[BLYP] rhombohedral B4 Fe3 Gd1 O12 (space group R32): elastic tensor component C33 = 180 GPa, elastic tensor component C44 = 39.3 GPa, elastic tensor component C66 = 59.0 GPa
[r2SCAN+D4] tetragonal Cu3 Sb1 Se4 (space group I-42m): elastic tensor component C33 = 86.9 GPa, elastic tensor component C44 = 33.1 GPa, elastic tensor component C66 = 31.5 GPa
[SCAN] cubic La3 S4 (space group I-43d): elastic tensor component C33 = 109 GPa, elastic tensor component C44 = 27.8 GPa, elastic tensor component C66 = 27.8 GPa
[r2SCANh] hexagonal NiS: elastic tensor component C33 = 186 GPa, elastic tensor component C44 = 46.9 GPa, elastic tensor component C66 = 58.6 GPa
[r²SCAN] cubic Br1 Na1 O3 (space group P213): elastic tensor component C33 = 62.5 GPa, elastic tensor component C44 = 16.7 GPa, elastic tensor component C66 = 16.7 GPa [experiment: C44 15.1 GPa (single crystal, 298 K, ultrasonic)]
[HSE06+D3] zinc-blende CdS: elastic tensor component C33 = 78.1 GPa, elastic tensor component C44 = 25.9 GPa, elastic tensor component C66 = 25.9 GPa
[r2SCAN+U] FeSiO3 orthopyroxene: elastic tensor component C33 = 139 GPa, elastic tensor component C44 = 49.4 GPa, elastic tensor component C66 = 62.3 GPa
[revPBE] Ta4AlC3 MAX phase: elastic tensor component C33 = 406 GPa, elastic tensor component C44 = 135 GPa, elastic tensor component C66 = 159 GPa
[PBE+D3] Pb3Bi2S6 (space group Cmcm): elastic tensor component C33 = 93.4 GPa, elastic tensor component C44 = 2.9 GPa, elastic tensor component C66 = 40.3 GPa
[vdW-DF-cx] orthorhombic BeSiN2: elastic tensor component C33 = 510 GPa, elastic tensor component C44 = 153 GPa, elastic tensor component C66 = 180 GPa
[SCAN] hexagonal CrH (space group P63/mmc): elastic tensor component C33 = 212 GPa, elastic tensor component C44 = 119 GPa, elastic tensor component C66 = 107 GPa
[optB88-vdW] Ni (space group Fm-3m): elastic tensor component C33 = 281 GPa, elastic tensor component C44 = 124 GPa, elastic tensor component C66 = 124 GPa [experiment: C44 122 GPa (fcc, single crystal)]
[RPBE] rhombohedral Bi (space group R-3m): elastic tensor component C33 = 15.3 GPa, elastic tensor component C44 = 5.5 GPa, elastic tensor component C66 = 18.4 GPa [experiment: C33 37 GPa (trigonal, single crystal, 298 K), C44 11.3 GPa (single crystal, 293 K, ultrasonic), C66 19.41 GPa (290 K, ultrasonic pulse echo)]
[optB86b-vdW] fcc Rh: elastic tensor component C33 = 439 GPa, elastic tensor component C44 = 196 GPa, elastic tensor component C66 = 196 GPa [experiment: C44 184 GPa (fcc, 300 K)]
[revPBE+D3] alpha-Zr (space group P63/mmc): elastic tensor component C33 = 179 GPa, elastic tensor component C44 = 23.7 GPa, elastic tensor component C66 = 44.6 GPa [experiment: C33 164.8 GPa (single crystal, ultrasonic), C44 32 GPa (hexagonal, single crystal, 293 K), C66 35.5 GPa (α, single crystal)]
[HSEsol] antifluorite Na2S (space group Fm-3m): elastic tensor component C33 = 58.4 GPa, elastic tensor component C44 = 19.0 GPa, elastic tensor component C66 = 19.0 GPa [experiment: C44 21.3 GPa (antifluorite)]
[revPBE] cubic F2 Pb1 (space group Fm-3m): elastic tensor component C33 = 95.0 GPa, elastic tensor component C44 = 17.8 GPa, elastic tensor component C66 = 17.8 GPa [experiment: C44 24.52 GPa (cubic, single crystal)]
[MS2] beta-FeB: elastic tensor component C33 = 487 GPa, elastic tensor component C44 = 212 GPa, elastic tensor component C66 = 229 GPa
[revPBE+D3] brucite Mg(OH)2 (space group P-3m1): elastic tensor component C33 = 84.7 GPa, elastic tensor component C44 = 33.5 GPa, elastic tensor component C66 = 59.6 GPa [experiment: C33 46.3 GPa (brucite, trigonal, single crystal, 300 K, Brillouin scattering), C44 21.7 GPa (brucite, trigonal, single crystal, 300 K, Brillouin scattering)]
[PBE+D3] NaCl-type CaSe: elastic tensor component C33 = 124 GPa, elastic tensor component C44 = 27.3 GPa, elastic tensor component C66 = 27.3 GPa
[BEEF-vdW] Cr2AlC MAX phase: elastic tensor component C33 = 353 GPa, elastic tensor component C44 = 130 GPa, elastic tensor component C66 = 136 GPa
[BEEF-vdW] cubic N2 O6 Sr1 (space group Pa-3): elastic tensor component C33 = 35.8 GPa, elastic tensor component C44 = 13.2 GPa, elastic tensor component C66 = 13.2 GPa [experiment: C44 14.6 GPa (single crystal, 293 K, ultrasonic)]
[B3LYP] hexagonal Cs2 O12 Te1 W3 (space group P63): elastic tensor component C33 = 39.5 GPa, elastic tensor component C44 = 12.4 GPa, elastic tensor component C66 = 37.1 GPa
[rVV10] crednerite CuMnO2: elastic tensor component C33 = 349 GPa, elastic tensor component C44 = 29.4 GPa, elastic tensor component C66 = 37.8 GPa